Experiment gives ScNi (Pm-3m) a = 3.171 Å (diffraction).
Q: What does HSE06+D3 give for ScNi (Pm-3m)?
A: The a is 3.095 Å.

Q: What does r²SCAN give for wolframite-type MgWO4 (P2/c) (remark: the highest of several in any direction)?
A: The longitudinal-optical (LO) phonon frequency at the Brillouin zone center is 932 cm⁻¹.

Task: estimate the PBE0 result for In5RhCe (P4/mmm).
Answer: net spin moment 0.1 μB/atom

In the lab, InLi (Fd-3m) shows a bulk modulus of 39 GPa (NaTl type).
Task: estimate the revPBE+D3 result for NaTl-type InLi.
Answer: incompressibility 42 GPa